First-principles data

Q: What does PET-OMat-S+D3(BJ) (machine-learned potential) give for C7H12Cl6N6O6 (C2)?
A: The mean atomic volume is 12.0 Å3/atom.
In experiments on C7H12Cl6N6O6 (C2), the volume is 12.30 Å³/atom (295 K, diffraction).

Task: estimate the DFT-PBEsol result for MgZnSSe (R3m) (+2% biaxial strain in the (10-10) plane).
Answer: mean atomic volume 23.0 Å3/atom

Q: What does DFT-PBEsol give for Mo3TiGe8 (Pm)?
A: The mean atomic volume is 15.7 Å3/atom.

Q: What does DFT-HSE06 give for LiNbO2 (P63/mmc) (-1.5% uniaxial strain along [1-100])?
A: The mean atomic volume is 9.3 Å3/atom.
Experimentally, unstrained LiNbO2 (P63/mmc) has a volume of 9.66 Å³/atom (diffraction).

Task: estimate the DFT-PBEsol result for Ni4BSi (P4/mmm).
Answer: mean atomic volume 10.6 Å3/atom

Task: estimate the DFT-PBEsol result for BeCd6S3Te4 (R3m) (at 8 gigapascals).
Answer: mean atomic volume 25.0 Å3/atom

Q: What does DFT-PBEsol give for Al2Mn (P4/mmm)?
A: The mean atomic volume is 15.6 Å3/atom.

Task: estimate the DFT-r2SCAN result for Hf2N2O (C2/m) (-1% equibiaxial strain in (001)).
Answer: mean atomic volume 11.6 Å3/atom

Q: What does HSE12s give for W5Al2C3 (R-3m)?
A: The mean atomic volume is 12.6 Å3/atom.

Task: estimate the DFT-r2SCAN result for Ni2Se3 (R-3).
Answer: mean atomic volume 17.3 Å3/atom

Q: What does DFT-HSE06 give for AlGa2Ag3SeS5 (P1)?
A: The mean atomic volume is 22.1 Å3/atom.

Q: What does DFT-HSE06 give for Bi2MgLa (I4/mmm)?
A: The mean atomic volume is 30.1 Å3/atom.